At the r²SCAN+rVV10 level, gaspéite (nickelous carbonate) shows a computed minimum direct band gap of 3.07 eV.
At the HSE06 level, La2Mn2SiO7 in P-421m shows a computed minimum direct band gap of 4.00 eV and a ρ of 5.10 g/cc.
According to HSE06, LiBaI2Br in #63 has a computed minimum direct band gap of 4.55 eV.
At the r²SCAN+rVV10 level, SbBrCl2 in #62 shows a computed minimum direct band gap of 3.78 eV.
At the HSE06 level, Na2PdAs2 in #63 shows a computed minimum direct band gap of 1.08 eV.
According to r²SCAN+U, K2Ag4Cr3O12 in #12 has a computed minimum direct band gap of 1.46 eV.
According to r2SCAN, Li4Mn3O8 in #22 has a computed minimum direct band gap of 1.60 eV.
At the HSE06 level, potassium trichlorogermanate in #11 shows a computed minimum direct band gap of 4.51 eV.
According to r²SCAN+rVV10, elemental selenium in #148 has a computed minimum direct band gap of 1.65 eV. Experimentally, Se (P3221) has a smallest direct gap of 1.95 eV (at an unstated temperature).
At the HSE06 level, Cu2TiBr6 in #12 shows a computed minimum direct band gap of 1.75 eV.
At the r2SCAN level, TlLu3Sc4O12 in #6 shows a computed minimum direct band gap of 2.72 eV and a computed band gap with SOC of 2.70 eV.
According to HSE06, nitrosyl bromide in #62 has a computed minimum direct band gap of 2.70 eV.